Computed values

ScGaWO6 [P-31c]; DFT-PBEsol; enthalpy of formation: -2.43 eV atom⁻¹
chalcopyrite AgGaSe<sub>2</sub> [No. 122]; DFT-HSE06; enthalpy of formation: -0.58 eV atom⁻¹; vs lab value: formation enthalpy = -239.4 kJ/mol (298 K, EMF)
AsBi<sub>2</sub>SbTl<sub>4</sub> [No. 82]; DFT-HSE06; enthalpy of formation: 0.13 eV atom⁻¹
CaNiZn [No. 74]; DFT-PBEsol; enthalpy of formation: -0.22 eV atom⁻¹
CaHfO<sub>3</sub> [No. 63]; DFT-PBEsol (remark: doubtful: two programs disagree under PBEsol); enthalpy of formation: -3.37 eV atom⁻¹; vs lab value: CaHfO3 (Pnma): formation enthalpy = -425.1 kcal/mol (298 K)
ordered Mg<sub>0.6</sub>Zn<sub>0.4</sub>Se [No. 12]; MS0; enthalpy of formation: -0.92 eV atom⁻¹
Y2Zr2PbSb [Imma]; DFT-r2SCAN; enthalpy of formation: -0.78 eV atom⁻¹
AgMgNaSiTe<sub>4</sub> [No. 82]; PET-OMat-S (machine-learned potential); enthalpy of formation: -0.45 eV atom⁻¹
As<sub>2</sub>KTa [No. 122]; LAK; enthalpy of formation: -0.33 eV atom⁻¹
CuNiTe [No. 216]; MACE-MPA-0 (machine-learned potential); enthalpy of formation: -0.08 eV atom⁻¹
CoEuFeP<sub>2</sub> [No. 119]; DFT-r2SCAN; enthalpy of formation: -0.88 eV atom⁻¹
Mg<sub>2</sub>Sn<sub>2</sub>Sr [No. 139]; rev-vdW-DF2; enthalpy of formation: -0.48 eV atom⁻¹
LaHfAs [P4/nmm]; SCAN; enthalpy of formation: -1.00 eV atom⁻¹
Cr<sub>2</sub>NbSi [No. 40]; MS-PBEl (remark: doubtful: it includes the strain energy of another functional's geometry); enthalpy of formation: -0.14 eV atom⁻¹
RhPd2Sn [P4/mmm]; DFT-r2SCAN; enthalpy of formation: -0.36 eV atom⁻¹
Al<sub>3</sub>AuFeMn [No. 139]; AM05 (remark: doubtful: it includes the strain energy of another functional's geometry); enthalpy of formation: -0.31 eV atom⁻¹
BNi<sub>2</sub> [No. 194]; rMS-RPBEl; enthalpy of formation: -0.08 eV atom⁻¹; vs lab value: BNi2 (tetragonal, I4/mcm): formation enthalpy = -0.22 eV/atom (298 K)
Pt<sub>2</sub>Se<sub>6</sub>Sn [No. 148]; r²SCAN+D3(BJ); enthalpy of formation: -0.47 eV atom⁻¹
ordered Zr<sub>0.5</sub>Hf<sub>0.5</sub>N [No. 187]; BLYP (remark: doubtful: it includes the strain energy of another functional's geometry); enthalpy of formation: -1.79 eV atom⁻¹
AlPtZr [No. 189]; DFT-HSE06; enthalpy of formation: -1.22 eV atom⁻¹
cubic BP; DFT-HSE06 (remark: doubtful: it includes the strain energy of another functional's geometry); enthalpy of formation: -0.49 eV atom⁻¹; vs lab value: formation enthalpy = -115 kJ/mol (give or take 0.024, from β-rhombohedral boron and white phosphorus, at 298 K, by fluorine combustion calorimetry)
LiS<sub>2</sub>Y [No. 164]; DFT-r2SCAN; enthalpy of formation: -2.09 eV atom⁻¹
Cd4Sb3AsBr4 [Cm, no. 8]; rVV10; enthalpy of formation: -0.54 eV atom⁻¹
MoCo4Rh2Ga [P4/mmm]; SevenNet-l3i5 (machine-learned potential); enthalpy of formation: -0.14 eV atom⁻¹
CHf<sub>4</sub>N<sub>3</sub> [No. 47]; optB88-vdW; enthalpy of formation: -1.79 eV atom⁻¹
W3Ga [Pm-3n]; rSCAN; enthalpy of formation: 0.02 eV atom⁻¹
YRhTe [F-43m]; DFT-PBEsol; enthalpy of formation: -1.13 eV atom⁻¹
Ga<sub>4</sub>PtZn<sub>3</sub> [No. 123]; DFT-PBEsol; enthalpy of formation: -0.08 eV atom⁻¹
BiRbSr [No. 129]; DFT-PBEsol; enthalpy of formation: -0.69 eV atom⁻¹
Zr2Mo3N5 [P-6m2]; DFT-r2SCAN; enthalpy of formation: -0.85 eV atom⁻¹
Al<sub>3</sub>Hf<sub>2</sub>Nb<sub>2</sub> [No. 191]; DFT-HSE06; enthalpy of formation: -0.26 eV atom⁻¹
RhCu2Al [F-43m]; BEEF-vdW; enthalpy of formation: -0.38 eV atom⁻¹